SnNb₂C MAX phase by HSE06 hybrid DFT => lattice constant a 3.246 Å, lattice constant c 13.708 Å [measured: a = 3.241, c = 13.802 Å]
MgBaF₄ (Cmc2₁) by GGA-PBE => electronic permittivity 2.27
Ba3P3O10Cl (Pca21) by HSE06+D3 => computed least direct gap 7.20 eV
Ba(IO₃)₂·H₂O (C2/c) by revPBE+D3 => volume 15.2 Å³ per atom [measured: volume 14.91 Å³/atom (diffraction)]
Mn₂SrAs₂ (P3̄m1) by HSE06 hybrid DFT => computed band gap 1.10 eV
portlandite CaO₂H₂ by r2SCAN+rVV10 (remark: the highest of several in any direction) => LO phonon at Γ 3803 cm⁻¹
wolframite-type WZnO₄ by r2SCAN+D3 => highest phonon at Γ with LO-TO splitting 906 cm⁻¹
BiCu3S3 (P212121) by r2SCAN+rVV10 => highest phonon at Γ with LO-TO splitting 357 cm⁻¹
antiperovskite Ni₃MgC by r2SCANh => energy of formation -0.11 eV per atom
InKS₂ (C2/c) by LAK => energy of formation -1.24 eV per atom
defect stannite In₂HgTe₄ by HSEsol => energy of formation -0.40 eV per atom
dimorphite (As4S3) (Pnma) by r2SCAN meta-GGA => elastic constant C33 8.0 GPa, elastic constant C44 4.5 GPa, elastic constant C66 4.1 GPa
anatase TiO₂ (I4₁/amd) by MS2 (remark: without LO-TO splitting) => top optical phonon 633 cm⁻¹ [measured: highest zone-centre phonon 639 cm⁻¹ (anatase, powder, Raman)]
Th3P4-type Nd₃Te₄ by revTPSS => lattice constant a 9.461 Å [measured: a = 9.43 Å (Th3P4 type)]
SbO₂ (Pna2₁) by HSE06+D3 => computed least direct gap 3.50 eV [measured: band gap 3.26 eV (powder, UV-vis absorption at room temperature)]
CuY (Pm3̄m) by vdW-DF-cx => volume 20.4 Å³ per atom